First-principles data

Bi3S3O2 (I4/mmm), -3% uniaxial strain along [100] by PET-OMAD-S+D3(BJ) (machine-learned potential) -> lowest optical phonon at the zone centre (negative if imaginary) 12.18 cm⁻¹
La4InAgS8 (F-43m, no. 216) by revTPSS (remark: doubtful: it includes the strain energy of another functional's geometry) -> formation energy -1.57 eV/atom
Mg3N2 (R-3c, no. 167), external pressure of 16 GPa by DFT-PBEsol -> lowest optical phonon at the zone centre (negative if imaginary) 236.6 cm⁻¹, mean lattice thermal conductivity at 300 K 22.87 W/(m K), lattice thermal conductivity across the c axis at 300 K 22.35 W/(m K), lattice thermal conductivity along the c axis at 300 K 23.91 W/(m K), mean lattice thermal conductivity at 300 K with a single isotope of each element 23.93 W/(m K)
TaNb3PN3 (Cm, no. 8) by PET-OMAD-S (machine-learned potential) -> volume 11.9 Å³/atom
InP (P-6m2) by DFT-r2SCAN -> computed band gap 0.00 eV [expt.: InP (phase not stated): band gap = 1.34 eV (ion-implanted)]
3R-WS2 (R3m, no. 160), (0001) biaxial strain, ε = +1.5% by r2SCAN+D3(BJ) -> lattice constant a 3.218 Å, lattice constant c 18.42 Å, density 7.477 g/cm³, mean distance to the nearest neighbour 2.416 Å, shortest distance from W to its first shell of neighbours 2.416 Å, longest distance from W to its first shell of neighbours 2.416 Å [expt.: unstrained WS2 (3R, R3m): a = 3.16, c = 18.45 Å, density = 7.73 g/cm³]
SnO2 (C2/m, no. 12) by DFT-PBEsol -> volume 14.1 Å³/atom [expt.: SnO2 (P42/mnm): volume = 11.97 Å³/atom (diffraction)]
TaNbSi2C4 (P3m1, no. 156) by PET-OMAD-S (machine-learned potential) -> elastic constant C44 38.47 GPa, Poisson's ratio (Hill average) 0.341, longitudinal speed of sound in a polycrystal 6.798 km/s, transverse speed of sound in a polycrystal 3.342 km/s, elastic Debye temperature 485.2 K
BaSrCoPdN (Imma, no. 74) by SevenNet-0 (machine-learned potential) -> shear modulus (Hill average) 22.02 GPa, Young's modulus (Hill average) 58.67 GPa, highest zone-centre vibration of the computed cell 817.0 cm⁻¹, Poisson's ratio (Hill average) 0.332, longitudinal speed of sound in a polycrystal 3.827 km/s, transverse speed of sound in a polycrystal 1.919 km/s
HfIn2 (P4/mmm, no. 123) by HSE03 -> volume 23.8 Å³/atom
NaBaYWO6 (F-43m) by TPSS -> computed band gap 2.64 eV
MgZn4O5 (C2/m, no. 12) by MACE-MPA-0 (machine-learned potential) -> bulk modulus 174 GPa
CsRb3Pb4Br12 (Pm, no. 6) by DFT-HSE06 -> computed band gap 3.66 eV
YGaN2 (R3m, no. 160) by DFT-r2SCAN -> volume 14.7 Å³/atom
In3AlSb4 (R3m, no. 160) by DFT-r2SCAN -> lowest optical phonon at the zone centre (negative if imaginary) 30.36 cm⁻¹, mean lattice thermal conductivity at 300 K 11.76 W/(m K), lattice thermal conductivity across the c axis at 300 K 13.12 W/(m K), mean lattice thermal conductivity at 300 K with a single isotope of each element 11.85 W/(m K)
MoRhCu (Imm2, no. 44) by DFT (LDA) -> density of states within about 0.2 eV of the Fermi level 0.647 states/eV per atom, mean Fermi velocity 4.473 10⁵ m/s, Drude plasma energy (mean over directions) 5.490 eV, resistivity times mean free path, ρλ (mean over directions) 8.611 10⁻¹⁶ Ω m²
BaAgAsO4 (Cmcm, no. 63) by vdW-DF-cx -> formation energy -1.67 eV/atom
RuRh4Al5 (P4/mmm) by SevenNet-0 (machine-learned potential) -> elastic constant C44 67.13 GPa, Poisson's ratio (Hill average) 0.371, longitudinal speed of sound in a polycrystal 5.932 km/s, transverse speed of sound in a polycrystal 2.690 km/s, elastic Debye temperature 378.6 K
ZrTaSi (P4/nmm) by TM -> volume 17.9 Å³/atom
Ag2ZnGa2 (P-3m1, no. 164) by DFT-PBEsol -> resistivity times mean free path, ρλ (along c) 13.16 10⁻¹⁶ Ω m²
B5PAsSb3 (R3m, no. 160) by DFT-PBEsol -> lowest optical phonon at the zone centre (negative if imaginary) 69.56 cm⁻¹
Rb2AuCl (R-3m, no. 166) by DFT-r2SCAN -> static dielectric constant 5.4
Ag2CdSnS2Se2 (Fmm2, no. 42) by PBEsol+D3(BJ) (remark: doubtful: it includes the strain energy of another functional's geometry) -> formation energy -0.24 eV/atom
Rb2HfCl2I4 (C2/m, no. 12) by DFT (LDA) (remark: doubtful: it includes the strain energy of another functional's geometry) -> formation energy -1.72 eV/atom
HfZrN2O (I4mm) by MACE-MPA-0 (machine-learned potential) -> lowest optical phonon at the zone centre (negative if imaginary) 130.0 cm⁻¹
CaF2 (Fm-3m), +1% biaxial strain in the (110) plane by N12 -> volume 13.3 Å³/atom [expt.: unstrained CaF2 (Fm-3m): volume = 13.50 Å³/atom (100 K, diffraction)]
Pt3In2S2 (R-3m, no. 166) by PET-OMAD-S (machine-learned potential) (remark: doubtful: the cell is unstable against strain in DFT) -> bulk modulus 84 GPa
Li2H6PtO6 (P-3, no. 147), (0001) biaxial strain, ε = -2.25% by HSE06+D3 (remark: without LO-TO splitting) -> highest zone-center phonon 3685 cm-1
FrLi3S2 (P-3m1, no. 164), (10-10) biaxial strain, ε = -2% by DFT-HSE06 -> computed smallest direct gap 3.705 eV
YTiS (P4/nmm) by DFT-PBEsol -> formation energy -1.28 eV/atom
CrPb2 (P6_422, no. 181) by DFT-PBEsol -> volume 24.5 Å³/atom
Nb2WAlC2 (P6_3mc, no. 186) by DFT (LDA) -> volume 12.7 Å³/atom